| compound | symmetry | system | functional | remark | result | expt. |
|---|---|---|---|---|---|---|
| Ti4RuPd | P4/mmm | -1% biaxial strain in the (001) plane | DFT (PBEsol) | without LO-TO splitting | top optical phonon 330 cm⁻¹ | - |
| orthorhombic MoRu | Pmmn | - | optB88-vdW | doubtful: it includes the strain energy of another functional's geometry | energy of formation 0.12 eV per atom | - |
| β-InCl | - | - | DFT (PBEsol) | - | calculated band gap 0.73 eV | - |
| tetragonal CaNi₂Ge₂ | I4/mmm | - | DFT (PBEsol) | - | resistivity from phonons at 300 K (in the basal plane) 18.68 μΩ cm; resistivity from phonons at 300 K (along c) 15.61 μΩ cm; electron-phonon coupling constant λ 0.410; electrons' mean free path at 300 K 6.079 nm | - |
| tetragonal Ti₃NbMoGa₃ | P4mm | - | r2SCAN meta-GGA | - | volume 16.1 Å³ per atom | - |
| triclinic As₃P | P-1 | - | r2SCAN+D3(BJ) | - | energy of formation 0.02 eV per atom | - |
| CsRbMg2Sb2 | P4mm | - | DD-r2SCANH | - | calculated band gap 1.97 eV | - |
| layered LiNbO₂ | - | -1% uniaxial deformation along [11-20] | DFT (PBEsol) | - | static permittivity 14.7 | - |
| Ti2Sn2O7 | C2/m | - | HSE06 hybrid DFT | - | calculated band gap 1.50 eV | - |
| orthorhombic PdSn | - | - | PET-MAD-S 1.6 (machine-learned potential) | - | volume 19.6 Å³ per atom | volume = 18.74 Å³/atom (diffraction) |
| orthorhombic Ta₇Mo | Cmmm | ε_biax = -0.8% in the (010) plane | optPBE-vdW | - | volume 17.9 Å³ per atom | - |
| trigonal RuIr₂Si₂ | P-3m1 | - | HSE06 hybrid DFT | - | bulk modulus 264 GPa | - |
| CaIn2O4 | Cmcm | +1.5% biaxial strain in the (100) plane | r2SCANh | - | calculated band gap 3.06 eV | unstrained CaIn2O4 (orthorhombic, Pnma): band gap = 3.88 eV (powder, diffuse reflectance) |
| orthorhombic Ti₂ZnAl₃ | Cmmm | - | DFT-LDA | - | density of states within about 0.2 eV of the Fermi level 0.510 states/eV per atom | - |
| OsRuP4 | P2/m | - | PET-MAD-S 1.6 (machine-learned potential) | - | shear modulus (Hill average) 142.5 GPa; Young's modulus (Hill average) 327.4 GPa; Poisson's ratio (Hill average) 0.149; longitudinal speed of sound in a polycrystal 6.653 km/s; transverse speed of sound in a polycrystal 4.274 km/s; elastic Debye temperature 570.0 K | - |
| tetragonal MgLaAl₂ | P4/mmm | - | HSE06 hybrid DFT | - | energy of formation -0.31 eV per atom | - |
| monoclinic Cu₂HgSiSSe₃ | Cm | - | DFT (PBEsol) | - | shear modulus (Hill average) 26.15 GPa; Young's modulus (Hill average) 70.00 GPa; Poisson's ratio (Hill average) 0.339; longitudinal speed of sound in a polycrystal 4.182 km/s; transverse speed of sound in a polycrystal 2.066 km/s; elastic Debye temperature 249.6 K | - |
| rhombohedral K₂LiAs | R3m | - | WC | - | mean electron mass 0.11 electron masses | - |
| monoclinic Fe₂Ga₂Si | C2/m | - | HSE06 hybrid DFT | - | calculated band gap 0.00 eV | - |
| trigonal LiLuSTe | P3m1 | - | DFT (PBEsol) | - | elastic Debye temperature 181.9 K | - |
| rhombohedral BaAs₂B₂O₇ | R32 | constrained to the BaSb₂B₂O₇ lattice | DFT (PBEsol) | - | mean distance to the nearest neighbour 1.658 Å; mean distance from the As site to its 3 nearest neighbours 1.811 Å | - |
| orthorhombic Sc₅In₃N₈ | Immm | - | DFT (PBEsol) | - | lowest optical phonon at the zone centre (negative if imaginary) 114.3 cm⁻¹ | - |
| IrIn6 | P4/mmm | - | HSE06 hybrid DFT | - | bulk modulus 62 GPa | - |
| TaAu | Pmmn | - | HSE06 hybrid DFT | doubtful: it includes the strain energy of another functional's geometry | energy of formation -0.12 eV per atom | - |